Pt2NiAgCo8 (P2/m) (+2% uniaxial strain along [010]) was studied in PBEsol, where its electronic density of states near the Fermi level (within about 0.4 eV) equals 1.096 states/eV per atom, its spin polarization ratio near the Fermi energy equals -64.70 %, its largest on-site spin moment equals 1.773 Bohr magnetons, its energy relative to the unstrained structure equals 2.018 meV per atom and its uniaxial stress (tension positive) equals 2.734 GPa.
ordered Mg0.2Zn0.8Se0.4Te0.6 (R3m, rhombohedral) (under uniaxial strain of +1% in the [11-20] direction) was studied in MACE-MPA-0 (machine-learned potential), where its volume equals 28.4 Å3/atom.
Within PET-OMat-S (machine-learned potential), manganese monoboride (MnB) (Cmcm, orthorhombic) is found to have a volume of 8.3 Å3/atom. Experiment gives MnB (Pnma) a volume of 8.58 Å³/atom (diffraction).
C10Br22 (P-1, triclinic) was studied in r2SCAN+D3(BJ) (remark: doubtful: the cells may differ in a second way, such as a distortion that only some of them made, so their differences needn't come from the stated change), where its lowest zone-center optical phonon frequency (negative if imaginary) equals 13.48 cm⁻¹.
Within PBEsol, Zr6SiGe5 (C2, monoclinic) is found to have a heat of formation of -0.91 eV per atom.
Within EAM (force field), Ag2AuCu5 (Imma, orthorhombic) is found to have a bulk modulus B0 of 117 GPa.
Within PBEsol+DMFT, triiron tetraselenide (Fe3Se4) (Fd-3m, cubic) (remark: not the ground state) is found to have a calculated E_gap of 0.00 eV. Experiment gives Fe3Se4 (C2/m) a band gap of 0 eV (metallic, no gap).
Fe3Pt2Co3 (P-4m2) was studied in r2SCAN, where its volume equals 12.6 Å3/atom.
FeCo2Ga (Fm-3m) was studied in SCAN, where its net magnetic moment μ equals 1.27 μB/atom. Experiment gives it a saturation moment per atom of 1.29 μB (at 4.2 or 5 K).
Ag3TeSe4 (Cmmm, orthorhombic) (uniaxial [001] strain of +1%, laterally clamped) was studied in r2SCAN, where its calculated E_gap equals 0.00 eV.
Lu3ScGe4 (Cm, monoclinic) (-1% (010) biaxial strain) was studied in r2SCAN, where its volume equals 20.2 Å3/atom.
Ta2Co (I4/mcm, tetragonal) (under uniaxial strain of +0.8% in the [001] direction) was studied in PBEsol (remark: doubtful: the average over energy may be far from the value at the Fermi level itself, and can even change the other way), where its electronic density of states near the Fermi level (within about 0.2 eV) equals 0.829 states/eV per atom.
Within PET-OMat-S (machine-learned potential), Nb4CuTe8 (F-43m) (on the lattice of V4CuTe8) is found to have a Hill-averaged shear modulus GH of 14.90 GPa, a Hill-averaged Young's modulus of 41.94 GPa, a second-order elastic constant C11 of 112.2 GPa, a second-order elastic constant C12 of 56.94 GPa, a second-order elastic constant C44 of 9.60 GPa and a Poisson's ratio (Hill) of 0.407.
ordered In0.25Al0.75P0.25As0.75 (P3m1, trigonal) was studied in AM05, where its heat of formation equals -0.36 eV per atom.
Within MEAM (force field), PdAl2 (Fm-3m, cubic) (-0.5% (110) biaxial strain) is found to have a volume of 15.6 Å3/atom.
MgHg2S3 (Cm, monoclinic) (Imm2 configuration) was studied in DD-PBE0, where its calculated E_gap equals 1.36 eV.
MgAg5 (P-62m, hexagonal) was studied in HSE12, where its calculated E_gap equals 0.00 eV.
Within HSE06+D3(BJ), C3H3N7S3 (P-1) (remark: doubtful) is found to have an electron band mass of 1.44 m₀.
Within HSE06, ordered Si0.5Ge0.5 (P6_3mc, hexagonal) is found to have a calculated minimum vertical band gap of 1.468 eV, a Hill-averaged shear modulus GH of 64.41 GPa, a Hill-averaged Young's modulus of 154.4 GPa, a second-order elastic constant C11 of 179.5 GPa, a second-order elastic constant C12 of 45.59 GPa and a second-order elastic constant C13 of 29.95 GPa.
Within PET-OMat-S (machine-learned potential), MnPtNi4 (Cmmm, orthorhombic) is found to have a bulk modulus B0 of 164 GPa.
NiTi (P31m) was studied in r2SCAN, where its net magnetic moment μ equals 0.18 μB/atom.
Within HSE06, D022 TaAl3 (I4/mmm) is found to have an electronic density of states near the Fermi level (within about 0.2 eV) of 0.085 states/eV per atom.
K2CdTiO4 (I-4, tetragonal) was studied in AM05+U (remark: doubtful), where its hole effective mass mh* harmonically averaged over directions equals 5.979 m₀.
vanadium ditelluride (VTe2) (Pnnm, orthorhombic) (at the lattice parameters of MnTe2) was studied in PBEsol, where its average nearest-neighbour interatomic distance equals 2.523 Å and its mean distance d_avg of the 6 nearest atoms from the V site equals 2.568 Å.